| Crystal | Symmetry | Method | Result | experiment |
|---|---|---|---|---|
| rhombohedral InAl3PSb3 | R3m | DFT-LDA | computed energy band gap 0.38 eV | - |
| 2H-zinc(II) selenide | - | HISS | volume 22.7 Å³/atom | volume = 22.39 Å³/atom (diffraction) |